DFT results

As8Ba3Ga2KMn6 (space group P-3m1, No. 164); r2SCAN; B_0: 49 GPa
NF3 (space group R3c); r2SCAN+rVV10; formation enthalpy: -0.56 eV per atom
Mg2In4Se3S5 (space group R3m); r2SCAN+rVV10; shear modulus: 25 GPa; elastic modulus (E): 66 GPa
L12 Cu3Zn, (221) surface; r2SCAN; surface energy: 1.60 J m⁻²
AsGeIrPtS2 (space group Pca21, No. 29); HSE06 with spin-orbit coupling where it matters, at 300 K; density of states effective mass for electrons m_de with the HSE06 hybrid functional: 1.55 mₑ
SiB2O5 (space group P21); HSE06; formation enthalpy: -2.58 eV per atom
Ba6FGa2H3N6 (space group P-1, No. 2), gap: HSE06, wavelength: 193, period: 100, width: 30, height: 150; Meep, on r2SCAN with the gap of HSE06; wire-grid extinction ratio (ER) at λ = 193 nm: 40.3 dB; transmission of the wire grid at 193 nm: 29 %
zinc silicate phase III; HSE06; calculated energy gap: 4.71 eV [observed: Zn2SiO4 (willemite, R-3): band gap 5.4 eV]
Co2Sn3Te3 (space group R-3, No. 148); r2SCAN; mean atomic volume: 24.0 Å3/atom
CuHNb2S2Se2 (space group Pmma, No. 51); r2SCAN with independent particles and HSE06's gap, at long wavelengths; independent-particle birefringence Δn in the long-wavelength limit: 0.322; static refractive index in the independent-particle approximation: 3.48
Cu2HgSnTe4 (space group I-4, No. 82); r2SCAN's bands fitted to HSE06's (with spin-orbit coupling); band gap (+) or band overlap (−) of the band structure used, in HSE06 with SOC: 0.17 eV
CuIn2PS2 (space group I-4m2, No. 119), temperature: 300, mass of: S, mass: 79.0; Boltzmann equation in PET-MAD, on a structure that the potential relaxed and DFT didn't, with S's mass set to 79; MLIP-BTE ⟨κ_l⟩ at 300 K with one element assigned a different mass: 6.66 W/m·K; largest eigenvalue of the κ_l tensor at 300 K (Peierls–Boltzmann equation, machine-learned force field, mass of one species rescaled): 7.20 W/m·K; Boltzmann-transport lattice thermal conductivity κ_l along the poorest-conducting direction at 300 K from a machine-learned force field after mass substitution on one element: 5.58 W/m·K; lattice thermal conductivity anisotropy ratio κ_max/κ_min at 300 K (BTE, machine-learned potential, one element's mass changed): 1.29; average isotopically pure lattice thermal conductivity at 300 K (BTE, machine-learning potential, atomic mass of one element changed): 6.68 W/m·K; MLIP-BTE average phonon linewidth normalized by frequency at 300 K with mass substitution on one element: 3.15 %
CaO2 (space group C2/c), gap: G0W0; G0W0@r2SCAN; calculated E_g^dir (G0W0, no excitonic effects): 6.60 eV
zinc-blende scandium nitride; HSE06; calculated min. direct gap: 3.65 eV; calculated density: 3.40 g/cc; energy relative to competing phases: 346 meV atom⁻¹ [observed: ScN (NaCl type, Fm-3m): density 4.34 g/cm³ (298 K); ScN (rock-salt, Fm-3m): smallest direct gap 2.1 eV]
CrZrV2O6 (space group Ibca); r2SCAN, quasi-harmonic to first order; mean linear thermal expansion coefficient at 300 K from r2SCAN: 6.2 10⁻⁶/K; linear thermal expansivity α averaged from 300 K to 1000 K using the r2SCAN meta-GGA: 7.7 10⁻⁶/K; thermodynamic Gruneisen parameter γ_th at T = 300 K from the r2SCAN meta-GGA: 1.16; (∂P/∂T)_V at 300 K (r2SCAN): 3.43 MPa/K
CdGeTe4Tl2 (space group I-42m, No. 121); HSE06; calculated energy gap: 0.94 eV
Cu4Te3 (space group R-3m, No. 166); r2SCAN, from the Fermi surface; ⟨ω_p⟩ (r2SCAN): 3.88 eV
Tl2Pt3Sb2O12 (space group C2/m); r2SCAN+rVV10; net spin moment: 0.00 μB/atom
potassium lutetium double molybdate (KLuMo2O8) (space group Pbcn, No. 60), (021) surface; r2SCAN; surface energy: 0.43 J m⁻²
ordered Ga0.5Al1.5O3 (space group P-1, No. 2); HSE06; calculated min. direct gap: 5.96 eV; bandgap calculated with spin–orbit coupling (SOC): 5.78 eV; calculated density: 4.27 g/cc; energy relative to competing phases: 12 meV atom⁻¹ [observed: Ga0.5Al1.5O3 (alloy, R-3c): band gap 7.88 eV (film, XPS energy-loss onset)]
Ir4GeSi3 (space group Pm); r2SCAN; formation enthalpy: -0.62 eV per atom
Ir2Si (space group Fm-3m, No. 225); r2SCAN; formation enthalpy: -0.53 eV per atom
AlAu2FeO4 (space group C2/m, No. 12); r2SCAN+U; net spin moment: 0.00 μB/atom
BeMgSe2 (space group I-42d, No. 122), (101) surface; r2SCAN+rVV10; surface energy: 0.77 J m⁻²